{"formula": "V2RuCoSi2", "sg": "R-3m", "case": "(0001) plane strained biaxially by -0.5%", "xc": "SevenNet-0 (machine-learned potential)", "strain energy per atom [meV atom⁻¹]": 0.446, "mean in-plane stress σ∥ (positive = tensile) [GPa]": -0.911}
{"formula": "defect chalcopyrite mercury thiogallate", "xc": "PET-OMat-S (machine-learned potential)", "G_VRH [GPa]": 21.74, "E_VRH [GPa]": 54.43, "elastic constant C11 [GPa]": 54.14, "elastic constant C12 [GPa]": 25.34, "elastic constant C13 [GPa]": 28.79, "elastic constant C33 [GPa]": 55.05}
{"formula": "scandium tantalate", "sg": "Cmc21", "xc": "PET-OMat-S (machine-learned potential)", "mean atomic volume [Å³/atom]": 13.0}
{"formula": "lanthanum yttrium oxide", "sg": "P3m1", "xc": "DFT-HSE06", "computed energy band gap [eV]": 5.54}
{"formula": "MnHgTe2", "sg": "R3m", "xc": "DFT (LDA)", "remark": "not the ground state", "maximum site-projected spin moment [μ_B]": 4.672}
{"formula": "tetragonal lead tungstate", "measured": "volume 15.28 Å³/atom (diffraction)", "xc": "DFT-PBE", "mean atomic volume [Å³/atom]": 15.8}
{"formula": "rocksalt sodium fluoride", "sg": "Fm-3m", "measured": "volume 12.49 Å³/atom (341 K, diffraction)", "xc": "MACE-MPA-0 (machine-learned potential)", "mean atomic volume [Å³/atom]": 13.3}
{"formula": "CdNiS2", "sg": "Fd-3m", "xc": "DFT-HSE06", "computed energy band gap [eV]": 0.00}